DFT results

[PBEsol] NiAs-type VP [P63/mmc], (10-11) surface: vacuum work function = 4.0 eV
[r²SCANh] Mg15PbSn16P32 [I-4]: calculated E_g (with SOC) = 1.06 eV, volumetric mass density = 3.57 g/cm³, E_hull (compound itself excluded from the hull) = 21 meV per atom
[r²SCAN+rVV10] MgHgTe₂ [No. 122], (110)-oriented surface: semilocal IP = 5.59 eV, EA (semi-local DFT) = 4.33 eV
[r²SCAN+rVV10] titanium sesquisulfide [No. 12]: enthalpy of formation = -1.6 eV atom⁻¹
[HSE06] LiZnInF₆ [No. 150]: calculated minimum direct band gap = 6.62 eV
[RPBE] C49 zirconium disilicide, (021)-oriented surface: adsorption energy of atomic hydrogen at the GGA-RPBE level = -0.45 eV
[HSE06] LiGa3As2Se2 [P-4m2]: calculated VBM–CBM gap = 1.7 eV
[the study of a defect (r²SCAN, against HSE06's band edges)] Ca₄GeN₄ [No. 14], Cu interstitial (Cuᵢ): defect formation energy at mid-gap under the most favorable growth conditions = 1.52 eV, interstitial formation energy at mid-gap (elemental reference) = 1.52 eV
[r2SCAN] Fe4Co5 [I4/mmm], (109) surface: vacuum work function = 4.9 eV
[r²SCAN+rVV10] Y3Ge6N11 [P4bm]: volume = 13 Å³/atom
[r²SCAN with the RPA's correction] Mn2CoAl [F-43m]: average vacancy-set energy with RPA correction = 1.53 eV
[r2SCAN] K₂ThTe₃ [No. 12]: calculated VBM–CBM gap = 2.4 eV
[HSE06] BiSc₁₂Al₁₁N₂₄ [No. 6]: volume = 12 Å³/atom
[HSE06] Cs2SnAs2Se6 [P-3]: calculated minimum direct band gap = 1.07 eV, calculated E_g (with SOC) = 0.97 eV
[r²SCAN, with faces that a learned potential relaxed and DFT didn't] Hf₁₅SiO₃₂ [No. 1]: energy of formation of a 5 nm nanocrystal based on surface slabs optimised with an ML potential instead of DFT = -3.560 eV atom⁻¹
[r2SCAN] GdIrAl₂ [No. 63]: B_0 = 98 GPa
[r2SCAN] L12 Pt₃Sn [No. 221]: enthalpy of formation = -0.4 eV atom⁻¹ [measured: formation enthalpy -200 kJ/mol (give or take 0.022, at 298 K, by direct calorimetry)]
[r2SCAN] Mg₆GaGe₂ [No. 71], (013)-oriented surface: vacuum work function = 3.6 eV
[r2SCAN] LiNbO3-type lithium tantalate, (011̄5)-oriented surface: surface energy = 1.4 J m-2
[r2SCAN] Ti₈CN₂ [No. 12], neutral Ti-site vacancy (V_{Ti}), Ti-rich: formation energy = 3.5 eV
[the study of a defect (r²SCAN, against HSE06's band edges)] K₂SrTh₂Mo₆O₂₄ [No. 2], As at the Th position (As_{Th}): defect formation energy at mid-gap under the most favorable growth conditions = 1.32 eV
[r2SCAN] BaRu₂O₈ [No. 12]: first-step weight loss due to O₂ release = 6.8 %
[r²SCAN+rVV10] Zr5W [P-6m2]: enthalpy of formation = 0.2 eV atom⁻¹
[r2SCAN] V₃PdCu [No. 129]: modulus of rigidity = 57 GPa, modulus of elasticity in tension = 153 GPa
[PBEsol] Ir3Si2 [P-3m1]: net magnetization = 0.0 μB per atom
[r2SCAN] Ag₈Mg₃PdGa₄F₂₈ [No. 1]: enthalpy of formation = -2.4 eV atom⁻¹
[RPA, on RPBE's structures] Mn₃Pt [No. 194], (0001)-oriented surface: ΔE_H* (RPA) = -0.41 eV
[HSE06+D3] Ga(CH₂N₂)(CH₄N₂)(CH₅PO₃N₂)₂(PO₃)(OH)₂·H₂O [No. 1]: net magnetization = 0.0 μB per atom
[r2SCAN] tantalum(V) nitride [No. 63]: net magnetization = 0.0 μB per atom
[r2SCAN] NiPd3Si4 [P21/m]: enthalpy of formation = -0.5 eV atom⁻¹
[r²SCAN+rVV10] CdZnTe2 [I-42d], (110) surface: EA (semi-local DFT) = 4.03 eV, semilocal IP = 5.45 eV
[r²SCANh] OsCd₈Ge₇P₁₆ [No. 82]: volume = 22 Å³/atom